crystal; space group; system; method; remark; computed energy band gap [eV]; experiment
In7AlP3Sb5; P3m1; +2.4% biaxial strain in the (0001) plane, other dimensions held; HSEsol; -; 0.00; -
Hf3TiO8; P-4m2; -; r²SCAN+rVV10; -; 2.65; -
monoclinic magnesium zirconate (MgZrO3); Cm, no. 8; -2.4% biaxial strain parallel to (001); GLLB-SC; -; 5.62; -
K2SnO3; Pnma; -; PBEsol; -; 2.31; -
trigonal ordered MoSe1.25Te0.75; P3m1, no. 156; -; PBE; -; 0.29; -
monoclinic ordered Ge1.5Si1.5N4; C2, no. 5; -2% biaxial strain parallel to (100); HSE06@PBE; -; 4.53; -
HfO2; I41/amd; on the lattice of TiO2; GW (G0W0@PBEsol); -; 6.46; unstrained HfO2 (monoclinic, P21/c): band gap = 5.8 eV
cubic silicon nitride (Si3N4); I-43d, no. 220; at the lattice parameters of Ge3N4; GLLB-SC; -; 4.39; unstrained Si3N4 (amorphous): band gap = 5.0 eV (approximate value)
orthorhombic MnSiZr; Pnma, no. 62; ferromagnetic order; PBE; -; 0.00; -
Cu3Sn; Pm-3m; -; PBE; -; 0.00; Cu3Sn (Cmcm): band gap = 0 eV (metallic, no gap)
tetragonal GaO4SrY; I4mm, no. 107; at 12 GPa; LDA; doubtful: the k-points may have missed a band edge, or a crossing of bands; 3.74; -
Ga2O3; Pbcn; -; HSE06@PBE; -; 4.14; Ga2O3 (C2/m): band gap = 4.85 eV (300 K)